Calculated properties

Formula  Symmetry  Case  Functional  Remark  Result  observed
InGaAlAs3  P3m1, trigonal  +1.5% uniaxial strain along [0001]  DFT (PBEsol)  doubtful: the gap is so narrow that the bands may be crossed or inverted  calculated energy gap 0.1 eV  -
CdSnP2 chalcopyrite  -  +4.5% shear strain between [001] and [100]  r2SCAN meta-GGA  without LO-TO splitting  top zone-centre optical mode 346 cm^-1  -
Ti3VAl2C2  P3m1  -  PET-OMat-S (machine-learned potential)  -  lowest optical phonon frequency at Γ (imaginary shown as negative) 95.37 cm^-1  -
HfSe3  P2_1/m, monoclinic  -1% biaxial strain in the (001) plane  rVV10  -  lowest optical phonon frequency at Γ (imaginary shown as negative) 41.15 cm^-1  -
Zn3SiGe2P6  C2, monoclinic  -  vdW-DF-C09  doubtful: it includes the strain energy of another functional's geometry  formation enthalpy -0.2 eV atom⁻¹  -
MoWGe2Si2  C2/m  -  HISS  -  calculated energy gap 0.0 eV  -
ordered Ga0.25Al0.25In0.5Sb0.25As0.75  Pmm2, orthorhombic  -  DFT (PBEsol)  -  formation enthalpy -0.2 eV atom⁻¹  -
β-WB  Cmcm, orthorhombic  -  r2SCAN-L  -  average DOS within approximately ±0.2 eV of the Fermi level 0.397 states/eV per atom; average band velocity magnitude at EF 6.615 10⁵ m/s  -
Ga3P2Sb  I-4m2  at 6 GPa  DD-PBE0  -  calculated lowest direct band-gap energy E_dir 1.023 eV  Ga3P2Sb (alloy, F-43m): band gap = 1.65 eV (film)
ordered ZnSn0.5Si0.5O3  R3, rhombohedral  -  DFT (PBEsol)  -  mh* (harmonic average over directions) 2.333 m_0; Voigt–Reuss–Hill shear modulus 101.9 GPa; Hill-averaged Young's modulus 264.3 GPa; elastic stiffness constant C11 397.6 GPa; elastic stiffness constant C12 170.1 GPa  -
NaGaAs  C2/m, monoclinic  +1.12% shear strain between [001] and [010]  PET-MAD-S 1.6 (machine-learned potential)  -  strain-induced change in total energy 0.124 meV atom⁻¹; shear stress τ 0.149 GPa  -
rhombohedral BiAlO3  -  +0.8% biaxial strain in the (11-20) plane  r2SCAN meta-GGA  -  volume 11 Å^3/atom  -